First-principles data

| Crystal | Space group | Method | Remark | Result | expt. |
|---|---|---|---|---|---|
| leonardsenite (MgAlF5·2H2O) | - | DFT (r2SCAN) | - | calculated Eg (direct) 7.01 eV | - |
| La4Zr3O12 | P-1 | DFT (r2SCAN) | - | calculated Eg (direct) 4.46 eV | - |
| F8RhSr2 | C2/m | DFT (r2SCAN) | - | calculated Eg (direct) 0.48 eV | - |
| AlSeSi | R-3m | r2SCAN+rVV10 | - | calculated Eg (direct) 2.05 eV | - |
| GaO3Rb3 | C2/m | DFT (r2SCAN) | - | calculated Eg (direct) 3.15 eV | - |
| Rb2Ti6O13 | C2/m | DFT (r2SCAN) | - | calculated Eg (direct) 3.29 eV | - |
| Ba2CaB6O12 | R-3c | DFT (r2SCAN) | - | calculated Eg (direct) 5.81 eV | - |
| T′-Sm2CuO4 | I4/mmm | DFT (r2SCAN) | 4f levels left out | calculated Eg (direct) 0.93 eV | - |
| Al4CdSSb4 | R3m | r2SCAN+rVV10 | - | calculated Eg (direct) 0.99 eV; calculated band gap with SOC 0.79 eV | - |
| O3Rh2 | R-3c | DFT (r2SCAN) | - | calculated Eg (direct) 1.20 eV | O3Rh2 (III, Pbca): band gap 1.2 eV |
| Bi13O20 | I23 | DFT (r2SCAN) | - | calculated Eg (direct) 1.42 eV; calculated band gap with SOC 0.70 eV | - |
| BaC4Mg3O12 | R32 | DFT (r2SCAN) | - | calculated Eg (direct) 5.54 eV | - |
| AlBa3ClS4 | Pnma | r2SCAN+rVV10 | - | calculated Eg (direct) 3.73 eV | - |
| Ag2Ba2O2Se2Zn | Cmce | DFT (r2SCAN) | - | calculated Eg (direct) 1.53 eV | - |
| Te2SeO7 | Pmn21 | r2SCAN+rVV10 | - | calculated Eg (direct) 3.80 eV; calculated band gap with SOC 3.60 eV | - |
| Na3OPS3 | Cmc21 | DFT (r2SCAN) | - | calculated Eg (direct) 3.42 eV | - |
| LaCuO3 | Ama2 | DFT (r2SCAN) | - | calculated Eg (direct) 1.38 eV | - |
| Cu2S2Se2SnZn | Fmm2 | DFT (r2SCAN) | - | calculated Eg (direct) 0.14 eV; calculated band gap with SOC 0.14 eV | - |
| Ruddlesden-Popper Ba2O4Pb | I4/mmm | DFT (r2SCAN) | - | calculated Eg (direct) 2.24 eV; calculated band gap with SOC 1.75 eV | optical gap 1.45 eV (from a Tauc plot, at an unstated temperature, by diffuse reflectance, on a powder) |
| Ag2GeS2Se | Cmc21 | DFT (r2SCAN) | - | calculated Eg (direct) 0.85 eV | - |
| MgMnO12P4 | C2/c | r2SCAN+U | - | calculated Eg (direct) 4.77 eV | - |
| defect chalcopyrite Al2CdS4 | I-4 | DFT (r2SCAN) | - | calculated Eg (direct) 3.45 eV | band gap 4.2 eV (tetragonal, approximate) |
| pyrite FeS2 | Pa-3 | DFT (r2SCAN) | - | calculated Eg (direct) 0.99 eV | - |
| Ba5P2OS | Cmc21 | r2SCAN+rVV10 | - | calculated Eg (direct) 0.85 eV | - |
| LiS2Y | R-3m | DFT (r2SCAN) | - | calculated Eg (direct) 3.40 eV | - |
| BaHgS4Sn | Ama2 | r2SCAN+rVV10 | - | calculated Eg (direct) 2.30 eV; calculated band gap with SOC 2.28 eV | band gap 2.77 eV (powder) |
| AlO3Si | P-31m | DFT (r2SCAN) | - | calculated Eg (direct) 6.26 eV | - |
| σ-Ni2O7P2 | - | r2SCAN+U | - | calculated Eg (direct) 4.25 eV | - |
| Ba2H6Mg | P-3m1 | DFT (r2SCAN) | - | calculated Eg (direct) 3.56 eV | - |
| Cr3O24P6Ti4 | P-1 | r2SCAN+U | - | calculated Eg (direct) 1.55 eV | - |
| Na2CuP | Cmcm | DFT (r2SCAN) | - | calculated Eg (direct) 1.01 eV | - |
| AlCu2InSSe3 | P1 | DFT (r2SCAN) | - | calculated Eg (direct) 0.80 eV | - |